ordered Sn₀.₅Si₀.₅O₂ (space group Cmmm) | DFT-HSE06 | computed smallest direct gap 3.630 eV
YLaGeI₂ (space group R3m) | DFT-HSE06 | computed smallest direct gap 0.887 eV
HfSnSiO₆ (space group P2), +2% uniaxial strain along [010] | DFT-PBE | computed smallest direct gap 3.476 eV
HfPtSe2Te2, sheet | HSE06@PBE | computed smallest direct gap 1.130 eV
tantalum pentoxide (Ta₂O₅) (space group I4/mmm) | DFT-HSE06 | computed smallest direct gap 3.018 eV; vs lab value: Ta2O5 (Amm2): band gap 4.0 eV (powder, diffuse reflectance)
HfZrSe4, sheet, +2.4% uniaxial strain in its plane, at right angles to a shortest lattice vector | GLLB-SC | computed smallest direct gap 1.167 eV
SnTiPbSrO₆ (space group Pmmm), at 2.5 GPa | DFT-r2SCAN | computed smallest direct gap 3.275 eV
Al₂YInN₄ (space group P4̄2m), +1.5% biaxial strain in the (110) plane | GLLB-SC | computed smallest direct gap 2.930 eV